- WS2 (tungsten disulfide), neutral S vacancy in a sheet, supercell of 36 atoms: GGA-PBE ionization energy 5.67 eV
- CuInSe2 in R3m, (11-20) surface, 6.1 Å film: GGA-PBE surface energy 0.30 J/m2
- Fe2CoPt2Ni3 in C2/m: RPBE density of states within about 0.4 eV of the Fermi level 0.870 states/eV per atom, spin polarisation near the Fermi level -57.20 %, largest spin moment on one atom 2.959 μB
- ordered In2Te1.5S1.5 in P1: SevenNet-0+D3(BJ) (machine-learned potential) formation energy -0.42 eV/atom
- HfZrVTe6 in Cm, sheet, 2 layers: PBE+D3(BJ) net magnetic moment 0.17 μB/atom
- ordered W0.5Mo0.5Si2(1 0 0) in C2/m, slab thickness = 11.7 Å: GGA-PBEsol work function 4.51 eV
- Cu2AlInSn2O8 in C2/m: LDA volume 11.6 Å³/atom
- GeSi5N8 in I-4, neutral Ge-on-Si antisite (site 1 of 2), 28-atom cell: PBE0@PBE theoretical widest gap near the Fermi level 5.894 eV, theoretical gap between filled and empty levels 5.894 eV
- Si2CGe in Cm, As substituting for Ge (site 1 of 2), 25% As: GGA-PBE density of states within about 0.4 eV of the Fermi level 0.142 states/eV per atom
- alpha-gallium oxide(0001), slab thickness = 6.7 Å: HSE06@PBE theoretical smallest direct gap 4.941 eV; vs experiment: bulk Ga2O3 (α (corundum), R-3c): smallest direct gap 5.3 eV
- InGaAl2N4 in Pm: SevenNet-l3i5 (machine-learned potential) volume 12.1 Å³/atom
- ScCu2N2I(11-20) in P-6m2, slab thickness = 4.8 Å: r²SCAN surface energy 0.60 J/m2
- YAgMg in P31m, neutral Mg on the Ag site, supercell of 27 atoms: GGA-PBEsol density of states within about 0.4 eV of the Fermi level 0.867 states/eV per atom
- In4GaAs4Sb in R3m, (11-20) surface, 4.3 Å film: GGA-PBEsol electron affinity 3.68 eV
- B2NP in R3m: SevenNet-0 (machine-learned potential) bulk modulus 249 GPa
- TiWAl4(0 1 0) in Amm2, slab thickness = 3.9 Å: GGA-PBE mean distance to the nearest neighbour 2.667 Å, distance between the film's outermost nuclei 2.175 Å, shortest distance between two atoms 2.502 Å
- CeNi2Ge2 in I4/mmm, Ga substituting for Ge, 10% Ga: GGA-PBEsol lattice constant a 4.089 Å, lattice constant c 9.640 Å, mean distance from the doped site to its 5 nearest neighbours 2.406 Å, change in volume per atom 0.275 %
- PbSb2O6-type calcium metaantimonate: GGA-PBEsol volume 13.3 Å³/atom; vs experiment: volume 13.27 Å³/atom (294 K, diffraction)
- ordered Sn0.25Si0.75 in P2/m: HSE06@PBE theoretical smallest direct gap 0.801 eV
- SbAsO4, substitutional N on the O site (site 3 of 3) in a sheet, 1/16 substitution: HSE06@PBE (remark: doubtful) theoretical widest gap near the Fermi level 2.598 eV
- GeSiCSn in P3m1: rev-vdW-DF2 (remark: doubtful: it includes the strain energy of another functional's geometry) formation energy 0.46 eV/atom
- CoNiTi2O6 in R3, substitutional Al on the Co site, 1/4 substitution: r²SCAN net spin moment of the cell 16 μB, largest spin moment on one atom 2.430 μB
- In2NP in R3m, (11-20) surface, 3.8 Å film: LDA theoretical smallest direct gap 1.839 eV
- hexagonal zinc telluride in P63mc: PBE0@PBE theoretical band gap 2.98 eV; vs experiment: ZnTe (P63mc): band gap 2.3 eV (nanostructure, micro-photoluminescence of single nanowires at room temperature)